DFT results

Within DFT (PBE), rhombohedral Cd2BiCl (R-3m, no. 166) is found to have a density of 6.662 g cm⁻³, a nearest-neighbor distance averaged over all atoms of 3.057 angstrom, a lattice parameter a of 4.373 angstrom, a unit cell dimension c of 21.19 angstrom and a mean Bi-site bond distance (CN = 6) of 3.032 angstrom. Within DFT (PBE), cubic Sr2TaSnO6 (Fm-3m, no. 225) is found to have a density of 6.450 g cm⁻³, a nearest-neighbor distance averaged over all atoms of 2.208 angstrom, a lattice parameter a of 8.377 angstrom and a mean Ta-site bond distance (CN = 6) of 1.994 angstrom. Within PW91, a free-standing 2D crystal of gold(I) iodide (AuI) is found to have a conduction band minimum below the vacuum level of 2.92 eV. 6H-zinc selenide (P63mc, no. 186) (uniaxial strain ε = +3% along [1-100]) was studied in WC, where its calculated lowest direct band-gap energy E_dir equals 1.091 eV. In the lab, unstrained ZnSe (cubic, F-43m) shows a band gap of 2.8 eV. cubic NaLaHf2O6 (Fm-3m, no. 225) was studied in DFT (PBE), where its calculated energy band gap equals 2.68 eV. monoclinic Ni2GeSi (P21, no. 4) ((001) plane strained biaxially by -0.5%) was studied in DFT (PBEsol), where its average volume per atom equals 11.9 Å^3/atom. Within HSE06 hybrid DFT, orthorhombic LiH2OCl (Cmcm, no. 63) ((100) plane strained biaxially by -0.75%) is found to have a calculated lowest direct band-gap energy E_dir of 6.854 eV. orthorhombic Ni2GaAs (Pmn21, no. 31) (uniaxial strain ε = +2% along [010]) was studied in DFT (PBE), where its average volume per atom equals 13.9 Å^3/atom. trigonal SnReS3Se (P3m1, no. 156) (P = 0.5 GPa) was studied in HSEsol, where its magnetic moment equals 0.50 μ_B/atom. orthorhombic tin monoxide (SnO) (Cmc21, no. 36) (P = 6 GPa) was studied in GW (G0W0 from PBE), where its calculated energy band gap equals 1.05 eV. When SnO (P4/nmm) at ambient pressure is measured, the band gap is 0.7 eV (indirect, approximate). Within PBE+D3(BJ), monoclinic GaB5N4P2 (Cm, no. 8) (P = 0.5 GPa) is found to have a calculated lowest direct band-gap energy E_dir of 1.473 eV. Within MACE-MPA-0 (machine-learned potential), In2GaAlO6 (P-6m2) (+2% biaxial strain in the (0001) plane) is found to have a lowest ω_opt(Γ) (< 0 if imaginary) of 87.32 cm^-1. tetragonal HfZr4O10 (I4/mmm, no. 139) was studied in MACE-MPA-0 (machine-learned potential), where its average volume per atom equals 11.3 Å^3/atom. monoclinic W2MoSi6 (C2/m, no. 12) ((001) plane strained biaxially by -0.75%) was studied in revPBE (remark: doubtful), where its density of states within about 0.2 eV of the Fermi energy equals 0.082 states/eV per atom. Within DFT-LDA, Mg4GeSiO8 (P3m1) (+3% biaxial strain in the (0001) plane) is found to have a strain-induced change in total energy of 12.75 meV atom⁻¹ and a direction-averaged in-plane stress σ_ip (positive for tension) of 6.148 GPa. Within SevenNet-l3i5 (machine-learned potential), monoclinic IrPd3Si4 (Pm, no. 6) is found to have an average volume per atom of 15.1 Å^3/atom. Within DFT (PBEsol), rhombohedral boron suboxide (B6O) (R-3m, no. 166) (+1.6% strain along the [1-100] axis, no transverse cell relaxation) (remark: doubtful) is found to have a harmonic average of the effective mass of holes over crystal directions of 0.532 m_e. cubic Al2Ni (Fm-3m, no. 225) was studied in DFT (PBEsol), where its calculated energy band gap equals 0.00 eV. Within DFT (PBEsol), trigonal CSi3 (P3m1, no. 156) ((0001)-plane biaxial strain: +1%, cell clamped out of plane) is found to have a density of states within about 0.2 eV of the Fermi energy of 0.185 states/eV per atom, a strain-induced change in total energy of 1.649 meV atom⁻¹ and a direction-averaged in-plane stress σ_ip (positive for tension) of 2.343 GPa. Y2Ga3Al3N8 (Pm) was studied in DFT (PBEsol), where its mean Y-site bond distance (CN = 4) equals 2.282 angstrom. Within DFT (PBEsol), rhombohedral Y2Sc2AlN5 (R3m, no. 160) is found to have an E_form of -1.74 eV atom⁻¹. half-Heusler TiNiSn (F-43m) was studied in DFT (PBEsol), where its Poisson's ratio (Hill) equals 0.272, its polycrystalline longitudinal sound velocity equals 5.702 km/s, its transverse sound velocity v_t of the polycrystalline aggregate equals 3.190 km/s and its elastic-constant Debye temperature T_D equals 412.6 K. Experimentally, it has a Poisson's ratio of 0.271 (half-Heusler, polycrystal, hot-pressed) and a Debye temperature of 417 K (calorimetric, low-temperature specific heat). YGaGe (P-62m) was studied in DFT (PBEsol), where its average volume per atom equals 20.0 Å^3/atom. Within PET-MAD-S 1.6 (machine-learned potential), monoclinic Ta2Nb2CN3 (Cm, no. 8) (+3% strain along the [100] axis, no transverse cell relaxation) is found to have a strain-induced change in total energy of 11.87 meV atom⁻¹ and a uniaxial normal stress (compression negative) of 11.10 GPa.